{"compound": "B2 AlCo", "experimental value": "band gap = 0 eV (metallic, no gap)", "method": "HISS", "remark": "doubtful", "calculated VBM–CBM gap [eV]": 0.00}
{"compound": "Al3NAs2", "space_group": "I-4m2", "system": "+3% biaxial strain in the (001) plane", "method": "GLLB-SC", "calculated VBM–CBM gap [eV]": 1.75}
{"compound": "ZrSnGe2O8", "space_group": "Imm2", "method": "HSEsol", "calculated VBM–CBM gap [eV]": 3.38}
{"compound": "orthorhombic Pb2HgS3", "space_group": "Cmcm, orthorhombic", "method": "r²SCAN", "calculated VBM–CBM gap [eV]": 0.29}
{"compound": "VP4", "space_group": "C2/c", "system": "-2.4% biaxial strain in the (100) plane", "method": "HISS", "calculated VBM–CBM gap [eV]": 0.00}
{"compound": "monoclinic SrSc2Te4", "space_group": "P2/m, monoclinic", "method": "evGW0@r2SCAN", "calculated VBM–CBM gap [eV]": 1.61}
{"compound": "KAgGeCl6", "space_group": "F-43m", "method": "r2SCANh", "calculated VBM–CBM gap [eV]": 2.88}
{"compound": "BSeCl", "space_group": "Amm2", "system": "+2% uniaxial strain along [010], other dimensions held", "method": "HISS", "calculated VBM–CBM gap [eV]": 3.38}
{"compound": "CrB-type scandium monosilicide", "space_group": "Cmcm, orthorhombic", "system": "at 5 gigapascals", "experimental value": "ScSi (Cmcm) at ambient pressure: band gap = 0 eV (metallic, no gap)", "method": "HSEsol", "calculated VBM–CBM gap [eV]": 0.00}
{"compound": "orthorhombic Sn3GeO8", "space_group": "Immm, orthorhombic", "method": "HSE", "calculated VBM–CBM gap [eV]": 2.90}
{"compound": "monoclinic strontium aluminate (SrAl2O4)", "space_group": "C2, monoclinic", "system": "+0.75% biaxial strain parallel to (010)", "experimental value": "unstrained SrAl2O4 (P21): band gap = 6.5 eV", "method": "r²SCAN", "calculated VBM–CBM gap [eV]": 4.81}
{"compound": "monoclinic Ag2B2SeTe3", "space_group": "C2, monoclinic", "system": "+3% (001) biaxial strain, out-of-plane dimension fixed", "method": "HSE", "calculated VBM–CBM gap [eV]": 1.83}
{"compound": "monoclinic BiAlTe3", "space_group": "P21/m, monoclinic", "method": "HSE", "calculated VBM–CBM gap [eV]": 0.73}
{"compound": "trigonal CaH2S2", "space_group": "P-3m1, trigonal", "method": "PBEsol+D3(BJ)", "calculated VBM–CBM gap [eV]": 2.95}
{"compound": "rhombohedral Zr4S7Te", "space_group": "R3m, rhombohedral", "method": "vdW-DF3-opt1", "remark": "doubtful: the gap is so narrow that the bands may be crossed or inverted", "calculated VBM–CBM gap [eV]": 0.06}
{"compound": "trigonal Rb2LiAlF6", "space_group": "P-3m1, trigonal", "system": "-3% (11-20) biaxial strain, out-of-plane dimension fixed", "method": "GGA-PBEsol", "calculated VBM–CBM gap [eV]": 7.40}
{"compound": "Cu3Au-type MnNi3", "system": "+2% strain applied along the [001] axis", "experimental value": "unstrained MnNi3 (ordered fcc, Pm-3m): band gap = 0 eV (metallic, no gap)", "method": "HSE", "calculated VBM–CBM gap [eV]": 0.00}
{"compound": "monoclinic tungsten diphosphide", "system": "-3% strain applied along the [100] axis", "experimental value": "unstrained WP2 (Cmc21): band gap = 0 eV (a metal, no gap)", "method": "HSE", "calculated VBM–CBM gap [eV]": 0.00}
{"compound": "monoclinic YScCu2Te4", "space_group": "P2/m, monoclinic", "method": "GW (G₀W₀@r2SCAN)", "calculated VBM–CBM gap [eV]": 0.87}
{"compound": "hexagonal Mn3Ge", "space_group": "P63/mmc", "system": "+2.4% biaxial strain in the (11-20) plane", "experimental value": "unstrained Mn3Ge (phase not stated): band gap = 0 eV (a metal, no gap)", "method": "DFT-LDA", "calculated VBM–CBM gap [eV]": 0.00}
{"compound": "rock-salt CsBr", "space_group": "Fm-3m", "experimental value": "CsBr (Pm-3m): band gap = 7.3 eV", "method": "QSGW", "calculated VBM–CBM gap [eV]": 7.70}
{"compound": "trigonal Zr3SSeTe4", "space_group": "P3m1, trigonal", "system": "+2% (0001) biaxial strain, out-of-plane dimension fixed", "method": "EV93", "calculated VBM–CBM gap [eV]": 0.00}
{"compound": "AlB2N3", "space_group": "I-4m2", "system": "at 1.5 GPa", "method": "PBEsol0", "calculated VBM–CBM gap [eV]": 5.20}
{"compound": "TaIrGe", "space_group": "P-6m2", "system": "on the lattice of HfIrGe", "experimental value": "unstrained TaIrGe (cubic half-Heusler (LiAlSi-type), F-43m): band gap = 1.64 eV (ceramic, 300 K, UV-vis diffuse reflectance)", "method": "vdW-DF-cx", "calculated VBM–CBM gap [eV]": 0.00}
{"compound": "LiCuH", "space_group": "P4/mmm", "method": "optB88-vdW", "calculated VBM–CBM gap [eV]": 0.00}
{"compound": "cubic PtRuAl2", "space_group": "Fm-3m, cubic", "method": "r²SCAN", "calculated VBM–CBM gap [eV]": 0.00}
{"compound": "monoclinic SnPbSSe", "space_group": "Cm, monoclinic", "method": "B3PW91", "remark": "doubtful: the cells may differ in a second way, such as a distortion that only some of them made, so their differences needn't come from the stated change", "calculated VBM–CBM gap [eV]": 0.79}
{"compound": "tetragonal CaYSe2", "space_group": "P4/mmm, tetragonal", "method": "HSE", "calculated VBM–CBM gap [eV]": 0.00}
{"compound": "trigonal In2BN2As", "space_group": "P3m1, trigonal", "method": "HSE", "calculated VBM–CBM gap [eV]": 0.00}
{"compound": "trigonal MgYAu2Cd2", "space_group": "P-3m1, trigonal", "method": "HSE12", "calculated VBM–CBM gap [eV]": 0.00}
{"compound": "pseudobrookite-type Ga2TiO5", "method": "HSE", "calculated VBM–CBM gap [eV]": 4.63}
{"compound": "trigonal germanium phosphide (GeP)", "space_group": "P-3m1, trigonal", "system": "using the SiP cell parameters", "experimental value": "unstrained GeP (C2/m): band gap = 0.9 eV", "method": "HSE12", "remark": "doubtful: so small a gap may close between the k-points", "calculated VBM–CBM gap [eV]": 0.07}